Computed values

1. YPO4 [I41/amd], on the lattice of YVO4: PBEsol (remark: without LO-TO splitting) maximum zone-center phonon frequency (no LO-TO splitting) 959 cm-1; vs experiment: unstrained YPO4 (I41/amd): highest zone-centre phonon 1056 cm⁻¹ (295 K, micro-Raman)
2. CuRu3 [#123]: PBEsol electronic density of states near the Fermi level (within about 0.2 eV) 1.227 states/eV per atom, mean Fermi speed 3.958 10⁵ m/s, VRH shear modulus G 139.6 GPa, E_VRH 359.1 GPa, stiffness matrix element C11 488.6 GPa, stiffness matrix element C12 155.5 GPa
3. TiO2(B) [C2/m]: MACE-MPA-0+D3(BJ) (machine-learned potential) relative energy (anatase structure taken as zero) 3.64 meV/atom
4. B2 MgSc: r²SCAN stiffness matrix element C44 60.00 GPa, ħω_p (directional average) 4.512 eV, product of resistivity and electron mean free path, averaged over directions 10.07 10⁻¹⁶ Ω m², Hill-averaged Poisson ratio 0.237
5. rock-salt calcium sulfide [#225]: r2SCANh theoretical electronic band gap 3.38 eV; vs experiment: band gap 4.41 eV
6. InN2Sc [#115]: PW91+SOC theoretical electronic band gap 1.21 eV
7. NaCl-type hafnium carbide: PBE B0 241 GPa; vs experiment: bulk modulus 241 GPa (298 K)
8. LaNiO3 [#167]: PBEsol average volume per atom 10.9 A^3/atom; vs experiment: volume 11.25 Å³/atom (diffraction)
9. tin disulfide [#122]: PBEsol lowest zone-center optical phonon frequency (negative if imaginary) 63.63 cm-1, lattice thermal conductivity at 300 K, averaged over x, y and z 1.266 W m⁻¹ K⁻¹, κph(300 K) perpendicular to the c axis 0.998 W m⁻¹ K⁻¹, lattice thermal conductivity κL along c at 300 K 1.804 W m⁻¹ K⁻¹, mean κ_lat of the monoisotopic crystal at T = 300 K 1.279 W m⁻¹ K⁻¹; vs experiment: SnS2 (P-3m1): thermal conductivity 3.45 W/(m K) (nanostructure, 16 nm, in the basal plane, 295 K, microfabricated thermoelectric measurement platform)
10. Hf2ZrC2N [P3m1]: PET-OMAD-S (machine-learned potential) VRH shear modulus G 163.0 GPa, E_VRH 397.1 GPa, stiffness matrix element C11 443.1 GPa, stiffness matrix element C12 120.4 GPa, stiffness matrix element C13 142.0 GPa, stiffness matrix element C33 416.2 GPa
11. AlN2Sc [#156]: r²SCAN theoretical lowest direct band-gap energy E_dir 3.692 eV
12. phi-AgIn2: PBEsol lowest zone-center optical phonon frequency (negative if imaginary) 51.71 cm-1, ρab (phonon-limited, 300 K) 9.780 μΩ-cm, ρc (phonon-limited, 300 K) 11.40 μΩ-cm, dimensionless electron–phonon coupling λel-ph 0.619, mean free path le of conduction electrons at 300 K 9.786 nm
13. HInO2 [#31]: GW (G₀W₀@PBE) theoretical lowest direct band-gap energy E_dir 3.559 eV; vs experiment: optical gap 3.7 eV (at an unstated temperature, by diffuse reflectance, on a powder)
14. rock-salt NaCl [Fm-3m], at 6 GPa: GW (G₀W₀@PBEsol) theoretical lowest direct band-gap energy E_dir 8.680 eV; vs experiment: NaCl (NaCl structure, Fm-3m) at ambient pressure: band gap 8.5 eV (approximate value)
15. CHf2N2W [#156], using the Nb2WCN2 cell parameters: PBEsol electronic density of states near the Fermi level (within about 0.2 eV) 0.448 states/eV per atom, ħω_p (directional average) 4.088 eV, free-carrier plasma energy in the ab plane 4.757 eV, bare c-axis plasma frequency ωp,c 2.206 eV, product of resistivity and electron mean free path, averaged over directions 11.66 10⁻¹⁶ Ω m², resistivity–mean free path product in the basal plane 8.736 10⁻¹⁶ Ω m²
16. β1-trinickel silicide: PBEsol mean Fermi speed 1.497 10⁵ m/s, VRH shear modulus G 118.0 GPa, E_VRH 303.9 GPa, stiffness matrix element C11 351.6 GPa, stiffness matrix element C12 182.4 GPa, stiffness matrix element C44 147.4 GPa; vs experiment: Young's modulus 139.3 GPa